Simulation summary

Hf$_{5}$ZrCN$_{5}$ in Cm was studied in PET-MAD-S 1.6 (machine-learned potential), where its bulk modulus K equals 223 GPa.
A Ge-on-N substitution (site 1 of 4) in YGa$_{3}$N$_{4}$ in P3m1 (Ge doping level: 25%) was studied in HSE, where its calculated gap between the highest occupied and lowest unoccupied levels equals 0.000 eV.
Within SevenNet-l3i5 (machine-learned potential), an ordered PbS$_{0.2}$Se$_{0.8}$(010) slab in Immm (thickness t = 9.3 Å) is found to have a surface energy of 0.2 J/m^2.
Within rev-vdW-DF2, a two-dimensional crystal of graphite (C) in P6$_{3}$/mmc (3-layer) is found to have a workfunction of 4.5 eV. Experimentally, C (monolayer graphene, P63/mmc) has a work function of 4.62 eV (monolayer, photoemission low kinetic energy cutoff).
Within PET-OMat-S+D3(BJ) (machine-learned potential), a cubic TiS$_{2}$(001) slab in Fd-3m (thickness t = 9.6 Å) is found to have a surface energy of 0.7 J/m^2.
Within SevenNet-0 (machine-learned potential), an Ag-on-Sn substitution in NaCl-type SnSe (substitution level 1/16) is found to have a substitution energy of 0.5 eV.
O substituting for F in VF2 in P42/mnm (under +0.5% of biaxial strain in the (001) plane, 1 in 16) was studied in GGA-PBEsol, where its unit cell dimension a equals 4.756 Å, its unit-cell parameter c equals 3.192 Å, its average distance from the dopant site to its 3 nearest neighbors equals 1.921 Å and its change in cell volume per atom equals -1.179 %.
a phenacite-type Ge$_{3}$N$_{4}$(0001) slab (thickness t = 7.8 Å) was studied in HSE06@PBE, where its calculated minimum direct band gap equals 1.851 eV.
Within GGA-PBEsol, an ordered Sc$_{0.5}$Al$_{0.5}$N(010) slab in Cm (thickness t = 5.1 Å) (remark: doubtful: it includes the strain energy of another functional's geometry) is found to have a surface energy of 2.0 J/m^2.
Within HSE06@PBE, a BaZnPF(100) slab in P4/nmm (thickness t = 4.2 Å) is found to have a calculated E$_{g}$ of 1.9 eV.
Within revPBE, hexagonal RbLi₄La (112̄0) in P6/mmm, #191 (d_slab = 7.8 Å) (remark: doubtful: it includes the strain energy of another functional's geometry) is found to have a surface energy of 0.3 J/m^2.
Within PET-OMat-S (machine-learned potential), tetragonal NaGaTe₂ (101) in I4/mcm, #140 (d_slab = 10.4 Å) is found to have a surface energy of 0.3 J/m^2.